Simulation summary

When Ti2ScKO6 (Imm2, #44) is calculated with HSE06, the calculated band gap is 3.85 eV. We ran RPA@r2SCAN on RhF3 (R-3c, #167) and found that its formation energy per atom is -1.57 eV per atom. In the lab, it shows a formation enthalpy of -143.6 kcal/mol (298 K). When Zn4HfTi (F-43m, #216) (constrained to the TiNbZn4 lattice) is calculated with PBEsol, the density of electronic states g(E) within roughly 0.2 eV on either side of the Fermi level is 0.718 states/eV per atom, the spin polarization ratio near the Fermi energy is -32.28 % and the maximum atom-resolved spin moment is 1.037 Bohr magnetons. We ran PBEsol on WZn2MgAs4 (I-42m, #121) and found that its formation energy per atom is 0.07 eV per atom. When Ag2TiSc (Pmma, #51) is calculated with r2SCAN, the magnetic moment per atom is 0.37 Bohr magnetons per atom. We ran PBEsol on BiCaS2Br (C2/m, #12) and found that its electron band mass is 0.36 m₀. When Hf4S3Se3Te2 (P3m1, #156) is calculated with r2SCAN (remark: doubtful: it includes the strain energy of another functional's geometry), the formation energy per atom is -1.50 eV per atom. We ran sX-LDA on Mo2NbSi6 (C222, #21) and found that its density of electronic states g(E) within roughly 0.2 eV on either side of the Fermi level is 0.245 states/eV per atom. When Ga2In2YN5 (Imm2, #44) is calculated with HSE06, the electron band mass is 0.16 m₀. We ran BLYP on LiBSe2 (I-42d) (at 3 GPa) and found that its min. optical phonon freq. at Γ (imag. as negative) is 94.60 1/cm, its mean electronic dielectric constant ε_∞ is 6.030, its mean long-wavelength refractive index is 2.456 and its optical birefringence (extraordinary minus ordinary) is 0.036. We ran PET-MAD-S 1.6 (machine-learned potential) on BaLaKF6 (P3, #143) (remark: doubtful) and found that its C44 is 29.08 GPa, its ν_VRH is 0.307, its v_L (polycrystal) is 4.595 km s⁻¹, its polycrystalline shear wave velocity is 2.423 km s⁻¹ and its θ_D from the mean sound velocity is 318.3 K. When AlHg2 (P63mc, #186) is calculated with rMS-RPBEl, the formation energy per atom is 0.07 eV per atom. We ran r2SCAN on Pt2Rh3Ca2B4 (Fmmm, #69) and found that its calculated band gap is 0.00 eV. When CdPdInBa (R3m, #160) is calculated with RPA@r2SCAN, the formation energy per atom is -0.49 eV per atom. We ran DSH on BiScO4 (Cmmm, #65) and found that its calculated band gap is 2.60 eV. When defect chalcopyrite Ga2MnSe4 is calculated with PBEsol+DMFT, the calculated band gap is 2.02 eV. In the lab, Ga2MnSe4 (I-4) shows an optical gap of 2.5 eV (at 298 K, from a Tauc plot of absorption, on a single crystal).